Simulation summary

We ran revTPSS on cubic PdSe2 in #205 and found that its volume is 19.8 Å³ per atom. When PdSe2 (Pbca) is measured, the volume is 21.20 Å³/atom (diffraction).